First-principles data

| crystal | space group | system | functional | result | lab value |
|---|---|---|---|---|---|
| rhombohedral Sb | - | 1 GPa | LDA | V/N 28.3 Å^3/atom | Sb (R-3m) at ambient pressure: volume 30.20 Å³/atom (diffraction) |
| WNbC | R3m, no. 160 | - | r2SCAN | E_form -0.25 eV atom⁻¹ | - |
| Sc4Se3N | Pm-3m, no. 221 | - | PBEsol | E_form -1.45 eV atom⁻¹ | - |
| sphalerite (ZnS) | - | (001) in-plane biaxial strain of +0.8% | PBE0@PBE | calculated band-gap energy 4.10 eV | unstrained ZnS (sphalerite, F-43m): band gap 3.6 eV (at Γ) |